Simulation summary

## (001)-oriented Hf2Nb2C3 surface (C2/m, No. 12), d_slab = 10.7 Å
HSE06 results
calculated bandgap energy: 0.00 eV

## (100)-oriented ScCo4Sb2 surface (P42/mnm, No. 136), d_slab = 3.6 Å
r2SCAN results
total magnetic moment per atom: 1.12 μ_B/atom

## ScAu5 (P-62m, No. 189), Cd atom occupying an Au lattice site (next to 10 Au and 2 Sc), on 1 of 30 sublattice sites
r2SCAN+SOC results
remark: doubtful: it includes the strain energy of another functional's geometry
energy of substitution: -0.30 eV

## Cs2KRbAs6 (Fmm2, No. 42)
r2SCAN results
remark: doubtful
electron effective mass m*: 0.57 m_e

## CsPbI3 (Cmcm), (100) surface, 9.4 Å film
HSE06 results
EA: 2.98 eV

## Ir4MgCd2Si (Amm2, No. 38)
HSE06 results
E_form: -0.22 eV/atom

## (100)-oriented LiAuS2 surface (C2/m, No. 12), d_slab = 13.4 Å
PBEsol results
EA: 5.53 eV

## beta-Ti3Au
PBEsol+DMFT results
maximum dynamically screened moment of a d shell in the paramagnetic state: 0.208 Bohr magnetons
largest instantaneous d-shell moment m_inst: 1.666 Bohr magnetons

## Ga2SeS (Imm2), sheet, 2 layers
r2SCAN+D3(BJ) results
valence band maximum below the vacuum level: 5.91 eV

## (100)-oriented Ti5WZn2 surface (I4/mmm, No. 139), d_slab = 6.8 Å
BEEF-vdW results
work function φ: 4.39 eV

## Zn2SiO4 (zinc silicate) (I-42m, No. 121), (100) facet, d_slab = 11.8 Å
HSE06 results
valence band maximum below the vacuum level: 8.89 eV

## Nb2W5C7 (P-6m2, No. 187), B atom occupying a C lattice site (site 2 of 4), B doping level: 14.3%
rVV10 results
DOS within ~0.4 eV of EF: 0.426 states/eV per atom

## Ca2LaRuO6 (Pc, No. 7)
r2SCAN results
remark: not the ground state
a-axis lattice constant: 5.604 angstrom
lattice parameter b: 5.853 angstrom
lattice constant c: 9.805 angstrom

## MnCl2Br2 (P-1, No. 2), Bi atom occupying a Mn lattice site, on 1 of 6 sublattice sites
HSE06 results
remark: doubtful
calculated largest spacing between adjacent energy levels near the Fermi level: 0.978 eV
calculated occupied-unoccupied gap: 0.978 eV

## WMo3Se4Te4 (Pmm2, No. 25), Fe atom occupying a Mo lattice site (site 3 of 3), on 1 of 6 sublattice sites
PBEsol+DMFT results
maximum dynamically screened moment of a d shell in the paramagnetic state: 0.213 Bohr magnetons
largest instantaneous d-shell moment m_inst: 1.787 Bohr magnetons

## LaScGa6 (P4/mmm, No. 123), Al atom occupying a Ga lattice site (next to 8 Ga, 2 La and 2 Sc), on 1 of 24 sublattice sites
HSE06 results
DOS within ~0.4 eV of EF: 0.367 states/eV per atom

## Sc4P3Se (Pm-3m, No. 221)
MACE-MPA-0 (machine-learned potential) results
incompressibility: 96 GPa

## Sc5As4S (I4/m, No. 87), P atom occupying an As lattice site, on 1 of 16 sublattice sites
HSE06 results
energy of substitution: -0.24 eV

## Ta3Pd (Pm-3n, No. 223), neutral Pd-on-Ta antisite, Pd-rich limit, 32-atom supercell
vdW-DF-cx results
remark: doubtful: it includes the strain energy of another functional's geometry
formation enthalpy: -0.26 eV

## Na2PdCl6 (sodium hexachloropalladate) (R-3, No. 148), atomically thin sheet, 2-layer
rVV10 results
valence band maximum below the vacuum level: 7.83 eV

## LaMn3Ge2 (P63/mmc, No. 194)
HSE06 results
DOS within ~0.4 eV of EF: 0.431 states/eV per atom
spin polarization near EF: -48.08 %
largest atomic spin magnetic moment: 4.551 Bohr magnetons

## Pt12HfIn7 (P-6m2, No. 187), near pair
r2SCAN results
remark: doubtful: the reference from which the result counts may be unsound
binding energy Eb of the defect pair (negative for attraction): -0.148 eV

## TiMo3Se2Te6 (P3m1, No. 156), neutral Se vacancy (next to 3 Mo), 36 atoms per supercell, pure elements as reference
LDA results
remark: doubtful: it includes the strain energy of another functional's geometry
formation enthalpy: 3.28 eV

## BaNb4O6 (Cmmm, No. 65), C atom occupying an O lattice site (4-fold site), on 1 of 18 sublattice sites
PBEsol results
DOS within ~0.4 eV of EF: 0.314 states/eV per atom

## pyrite-type GeN2
r2SCAN results
a-axis lattice constant: 4.683 angstrom
lab value: a = 4.67 Å

## A15 V3Pt (Pm-3n), Co substituting for Pt, 1 in 8
r2SCAN results
DOS within ~0.4 eV of EF: 1.153 states/eV per atom

## (100)-oriented TaNbIn surface (I4mm, No. 107), d_slab = 8.7 Å
HSE06 results
work function φ: 3.70 eV

## In7NP3As3 (Imm2, No. 44), Si atom occupying an In lattice site (site 7 of 7), on 1 of 14 sublattice sites
HSE06 results
remark: doubtful: it includes the strain energy of another functional's geometry
energy of substitution: 1.00 eV

## (010)-oriented Sn6AsTe3S2 surface (C2/m, No. 12), d_slab = 19.1 Å
r2SCAN+SOC results
work function φ: 4.57 eV

## SrPd4Si2 (P42/mnm, No. 136)
PBEsol results
DOS within ~0.4 eV of EF: 0.457 states/eV per atom
polycrystalline shear modulus in the Voigt-Reuss-Hill approximation: 55.80 GPa
VRH-averaged elastic modulus E: 147.9 GPa
C11: 184.4 GPa
C12: 110.3 GPa
C13: 118.0 GPa

## VW2Si6 (I4/mmm, No. 139), Ta atom occupying a vanadium lattice site, on 1 of 4 sublattice sites
rev-vdW-DF2 results
remark: doubtful: it includes the strain energy of another functional's geometry
energy of substitution: 0.21 eV

## super-Cmcm indium(III) antimonide
LDA results
DOS within ~0.4 eV of EF: 0.359 states/eV per atom